Calculated properties

1. Li3MgRu4Zn4 (space group Cm): r2SCAN+D3(BJ)-ATM+SOC average DOS within approximately ±0.4 eV of the Fermi level 0.453 states/eV per atom
2. BeHgSnSe4 (space group I-4): HSE06 computed bandgap 1.6 eV
3. Ru6In5Sn (space group Cmmm): PET-OMat-S (machine-learned potential) volume 17 Å^3/atom
4. NpCo2Ge2 (space group I4/mmm): PBEsol average DOS within approximately ±0.2 eV of the Fermi level 1.909 states/eV per atom, spin polarization around the Fermi energy 71.40 %, maximum spin magnetic moment on a single atom 3.374 μB
5. ordered Zr3Co2Si1.5Ge1.5 (space group Amm2): SevenNet-0 (machine-learned potential) bulk modulus 156 GPa
6. Pb4CdS2Se3 (space group R-3m), on the lattice of Pb4MgS2Se3: r2SCAN Debye temperature from elastic wave velocities 204.4 K
7. Cu3ZnAl2 (space group Imma): PET-MAD-S 1.6 (machine-learned potential) energy difference ΔE with respect to the Immm phase -3.37 meV atom⁻¹
8. In3Bi3Te5Se (space group Cm): BLYP computed bandgap 0.5 eV
9. HgGe2SnSe4 (space group Cmmm): PET-OMat-S (machine-learned potential) volume 25 Å^3/atom
10. Ba2SrAl2SnO9 (space group P-3m1): r2SCAN unit-cell parameter a 5.598 Å, lattice parameter c 6.847 Å, density 6.068 g/cc, average nearest-neighbor distance 2.105 Å, minimum first-shell coordination distance d_min of O 1.923 Å, longest O bond length in the first coordination shell 2.066 Å
11. calcium metavanadate (CaV2O6) (space group P-31m): MACE-MPA-0 (machine-learned potential) bulk modulus 103 GPa [measured: CaV2O6 (C2/m): bulk modulus = 49.1 GPa (powder, high-pressure synchrotron X-ray diffraction)]
12. SnGeTe2 (space group P4/mmm): PBEsol formation energy -0.2 eV/atom
13. palladium sulfide (PdS) (space group P6_3/mmc), +1% biaxial strain in the (0001) plane: MACE-MPA-0 (machine-learned potential) (remark: without LO-TO splitting) highest-frequency Γ mode without LO–TO splitting 199 cm-1 [measured: unstrained PdS (tetragonal PdS, P42/m): highest zone-centre phonon = 400.1 cm⁻¹ (ceramic, 10 K, Raman scattering)]
14. barium vanadium sulfide (BaVS3) (space group Pm-3m): PBEsol average DOS within approximately ±0.2 eV of the Fermi level 0.550 states/eV per atom, spin polarization around the Fermi energy 19.53 %, maximum spin magnetic moment on a single atom 0.298 μB
15. WTa2S4Se2 (space group P-6m2): rev-vdW-DF2 average DOS within approximately ±0.2 eV of the Fermi level 0.597 states/eV per atom
16. Zr8SiC3 (space group R-3m): PBEsol volume 18 Å^3/atom
17. La2Ni4Al3Si (space group P-4m2): HSE06 (remark: doubtful: it includes the strain energy of another functional's geometry) formation energy -0.6 eV/atom
18. Li2NbVS4 (space group P-6m2): PET-OMat-S (machine-learned potential) lowest optical-branch frequency at the BZ center (negative for an imaginary mode) 62.54 cm-1
19. KFeSe2 (space group C2/c), +0.75% biaxial strain in the (001) plane: PBEsol computed bandgap 0.3 eV
20. In2BiP (space group P-4m2): HSE06 volume 31 Å^3/atom
21. CaSn2ZnO4 (space group Imm2): SevenNet-l3i5+D3(BJ) (machine-learned potential) lowest optical-branch frequency at the BZ center (negative for an imaginary mode) 46.33 cm-1
22. La4Ni3PtO10 (space group P-1): PBEsol+DMFT largest lasting magnetic moment of any d shell in the paramagnetic regime 1.840 μB, largest equal-time local magnetic moment of any d shell 1.888 μB
23. Sc4TaTiCo6 (space group I4/mmm): PBEsol aggregate shear-wave velocity V_S 2.824 km/s, Debye temperature from elastic wave velocities 388.0 K
24. Sr3CoN3 (space group Cmcm): PBEsol volume 17 Å^3/atom